B20 CoGe [P213], (001) surface, 4.6 Å film / PET-OMat-S (machine-learned potential) / specific surface energy 1.24 J/m2
NbMoSSe3 [P3m1], neutral S vacancy, 24-atom cell, from the pure elements / LDA (remark: doubtful: it includes the strain energy of another functional's geometry) / ΔEf 3.45 eV
rhombohedral ordered In0.75Ga0.25N(11-20) surface [#160], 5.2 Å slab / r2SCAN (remark: doubtful: it includes the strain energy of another functional's geometry) / specific surface energy 1.55 J/m2
tetragonal ordered AlAs0.5P0.5 [#115] / HSE06 (remark: doubtful: it includes the strain energy of another functional's geometry) / formation energy referenced to the F-43m phases of AlAs and AlP 8.745 meV atom⁻¹
SnSi2O6 [C2/c], (001) surface, 10.2 Å film / PBEsol (remark: doubtful: it includes the strain energy of another functional's geometry) / specific surface energy 1.72 J/m2
RuNiSi2 [P4/mmm] / PBEsol / Debye temperature from elastic constants 479.6 K
SnGeS2 [Cm], (010) surface, 7.7 Å film / r2SCAN (remark: doubtful: it includes the strain energy of another functional's geometry) / specific surface energy 0.01 J/m2
trigonal Cd4Mg2S5Te [#156] / PBE+D3 / computed width of the largest electronic gap close to EF 0.305 eV / computed energy of the lowest unoccupied state relative to the highest occupied state 0.305 eV
WSi2 (tungsten silicide), (001) surface slab, approximately 12 Å thick, with As on the outermost Si sites / SCAN / N(E) within ~0.2 eV of EF 0.679 states/eV per atom
tetragonal Zn2GeO4(110) surface [#122], 12.6 Å slab / HSE06@PBE / computed minimum direct band gap 3.915 eV; vs expt.: bulk Zn2GeO4 (R-3): band gap = 4.4 eV (powder, diffuse reflectance)
fluorite-type CoSi2 / r2SCAN / cell volume per atom 12.5 Å³ per atom; vs expt.: volume = 12.87 Å³/atom (diffraction)
orthorhombic ordered Ba0.5Ca0.5Al2 [#47], neutral native Al interstitial (Al_i), 24-atom host supercell / PBEsol / N(E) within ~0.4 eV of EF 0.530 states/eV per atom
trigonal Ti-Nb-Al compound Ti2NbAl3(10-10) surface [#164], 15.6 Å slab / PBEsol / WF 4.10 eV
W4SeTe7 [P3m1], neutral W vacancy (site 4 of 4), 36-atom cell, from the pure elements / rVV10 / ΔEf 2.51 eV
ordered PbS0.5Se0.5, freestanding sheet / HSE06 (remark: doubtful) / ionization potential (IP) 4.55 eV
rhombohedral Al4C3(11-20) surface, 6.7 Å slab / PBE (remark: doubtful: it includes the strain energy of another functional's geometry) / specific surface energy 1.92 J/m2
BN [F-43m], (110) surface, 6.4 Å film / PBE / electron affinity χ 4.32 eV; vs expt.: BN (cubic, F-43m): electron affinity = -0.3 eV
tetragonal In2AsN [#123] / PBEsol (remark: doubtful) / N(E) within ~0.4 eV of EF 0.384 states/eV per atom
PdPtSn8 [C222], (100) surface, 6.4 Å film / PET-OMat-S (machine-learned potential) / specific surface energy 0.39 J/m2
betaII-Li3VO4 / PBEsol (remark: doubtful) / CBM effective mass 6.94 m_0
monoclinic ordered Cd0.4Hg0.6Se0.4Te0.6(010) surface [#8], 4.6 Å slab / MACE-MPA-0 (machine-learned potential) / specific surface energy 0.10 J/m2
orthorhombic CSi7 [#25], Al substituting for C (AlC), 1 out of 4 / PBE (remark: doubtful: it includes the strain energy of another functional's geometry) / ΔE_sub -0.35 eV
orthorhombic TiTaSi4 (titanium tantalum silicide) [#22], vanadium substituting for Ti, 1 out of 6 / PBE / a 4.795 Å / b lattice parameter 8.326 Å / lattice parameter c 8.616 Å / avg. dopant–NN distance (14 neighbors) 2.833 Å / change in cell volume per atom -0.679 %
Sc2AlN3 [Cmc21], (100) surface, 10.6 Å film / PBEsol / specific surface energy 1.57 J/m2
LuF3 [P-3m1], (11-20) surface, 5.8 Å film / PET-OMat-S (machine-learned potential) / specific surface energy 0.49 J/m2
monoclinic ordered W0.5Mo0.5O3 [#6], freestanding sheet, 2-layer slab / rVV10 / CBM effective mass 0.56 m_0
cubic Li2O (lithium oxide) [#225] / PBE+D3(BJ) / computed minimum direct band gap 5.376 eV
tetragonal Ag-Cu-In compound AgCuIn4(100) surface [#97], 6.9 Å slab / PBE / WF 4.00 eV
hexagonal Au-Cu-Sn compound AuCuSn2 [#187] / PBEsol (remark: without LO-TO splitting) / highest Γ-point phonon frequency 229 cm⁻¹
trigonal ordered W0.5Mo0.5S1.5Se0.5 [#156], I substituting for Se (ISe), 1 out of 4 / PBE+D3(BJ) / a 3.188 Å / lattice parameter c 12.37 Å / avg. dopant–NN distance (3 neighbors) 2.769 Å / change in cell volume per atom 1.169 %
K-Mg-Bi compound KMgBi, (100) surface slab, film thickness ~7 Å, plane indexed on the ordered lattice, Hg replacing the outermost K atoms / HSE06 (remark: doubtful: this k-mesh is coarse for a metal) / WF 4.38 eV
LaCu2InO4 [C2/m] / r2SCAN (remark: doubtful) / directionally averaged hole effective mass (harmonic mean) 2.848 m_0